Calculations on P substituting for Se in TeOSe [P21/m] (1 in 8) with rVV10 yield a total spin moment m_s of the cell of 1 μ_B and a maximum site-projected spin moment of 0.472 μ_B.

With GGA-PBEsol, we obtain for a neutral tin vacancy in Ca2La3Sn3 [P6_3/mcm, #193] (supercell size: 32 atoms) a density of states N(E) averaged over approximately E_F ± 0.4 eV of 0.728 states/eV per atom.

Calculations on a sheet of Ta2TiPt2Se10 [Cm, #8] (1-layer-thick film) with rVV10 yield a calculated band gap of 0.00 eV.

With r²SCAN, we obtain for a ZrPd4Al3(10-10) slab [R-3m, #166] (5.0-Å-thick slab) a calculated band gap of 0.00 eV.

With MACE-MPA-0+D3(BJ) (machine-learned potential), we obtain for NbN [I4_1md, #109] a cell volume per atom of 10.8 Å3/atom. When NbN (Fm-3m) is measured, the volume is 10.57 Å³/atom (diffraction).

With HSE, we obtain for neutral interstitial yttrium in Y8GaAl2 [P-1, #2] (supercell size: 33 atoms) a density of states N(E) averaged over approximately E_F ± 0.4 eV of 0.700 states/eV per atom.

Calculations on MoAlCu4 [C2, #5] with PET-OMat-S (machine-learned potential) yield a formation energy of 0.14 eV/atom.

Calculations on neutral silicon on the germanium site (site 3 of 3) in Ge3Si11 [Cm, #8] (28-atom host supercell, Si-rich regime) with GGA-PBEsol yield a formation enthalpy of 0.01 eV.